DFT results

Task: estimate the rMS-RPBEl result for Mg2Y3Hf [P4/mmm].
Answer: atomic volume 28.0 Å³/atom

Q: What does GGA-PBEsol give for RbIr2As2 [I4/mmm]?
A: The atomic volume is 22.1 Å³/atom.

Q: What does SevenNet-0 (machine-learned potential) give for Au2TlSb [Pm]?
A: The atomic volume is 24.0 Å³/atom.

Q: What does GGA-PBEsol give for NiRu2 [I4/mmm]?
A: The atomic volume is 12.5 Å³/atom.

Task: estimate the r²SCAN result for In2CuPd [P-3m1].
Answer: atomic volume 19.5 Å³/atom

Q: What does GGA-PBEsol give for LiCuGa2Se3S [P1]?
A: The atomic volume is 21.2 Å³/atom.

Q: What does rVV10 give for TaHf3S6Te2 [C2/m]?
A: The atomic volume is 24.4 Å³/atom.

Task: estimate the MACE-MPA-0 (machine-learned potential) result for ordered In0.5Ga0.5Te [I4/mcm] (remark: doubtful: this method may have relaxed the cell to another structure than the given one).
Answer: atomic volume 32.6 Å³/atom

Q: What does r²SCAN+SOC give for V4MoNb [I-4m2]?
A: The atomic volume is 14.6 Å³/atom.

Task: estimate the PET-OMat-S (machine-learned potential) result for HfBaN2 [P4/nmm].
Answer: atomic volume 18.2 Å³/atom

Q: What does HSE06+D3(BJ) give for Ti3S4Te2 [P3m1]?
A: The atomic volume is 20.1 Å³/atom.

Q: What does GGA-PBEsol give for La2O2Se (lanthanum oxyselenide) [P-3m1] (pressurized to 1 GPa)?
A: The atomic volume is 19.9 Å³/atom.
In experiments on La2O2Se (P-3m1) at ambient pressure, the volume is 20.44 Å³/atom (diffraction).

Task: estimate the SG4 result for MoGaSb [I4mm].
Answer: atomic volume 16.9 Å³/atom

Task: estimate the HSE result for ordered Sn0.6Si0.4 [I4_1/amd].
Answer: atomic volume 28.4 Å³/atom

Q: What does GGA-PBEsol give for CdSnN2 (cadmium tin nitride) [I-42d]?
A: The atomic volume is 15.4 Å³/atom.

Task: estimate the GGA-PBEsol result for Mg4Na2Cs2As3P [I4mm] (pressurized to 8 GPa).
Answer: atomic volume 22.4 Å³/atom

Task: estimate the BEEF-vdW result for K2GeBr4 [C2/m] (biaxially strained by -1% in the (001) plane).
Answer: atomic volume 33.8 Å³/atom

Task: estimate the MACE-MPA-0+D3(BJ) (machine-learned potential) result for Ga2Se2S [Cm].
Answer: atomic volume 22.2 Å³/atom

Task: estimate the LDA result for Sn2AuRh [P-3m1].
Answer: atomic volume 19.9 Å³/atom

Task: estimate the HSE result for SrBaI2Cl2 [R3m].
Answer: atomic volume 38.8 Å³/atom

Q: What does HSE give for MgHg3S2SeTe [Cm]?
A: The atomic volume is 28.3 Å³/atom.

Q: What does HSE06+D3(BJ) give for CdAsBr [P21/m]?
A: The atomic volume is 27.9 Å³/atom.

Q: What does MS-B86bl give for Al4FeMn3 [P4/mmm] (remark: doubtful: it relaxed to a cell whose proportions differ from the given one's by over 8%)?
A: The atomic volume is 13.0 Å³/atom.

Q: What does HSE give for SnAg2MgSe4 [I-42m] (biaxially strained by -0.5% in the (100) plane)?
A: The atomic volume is 27.6 Å³/atom.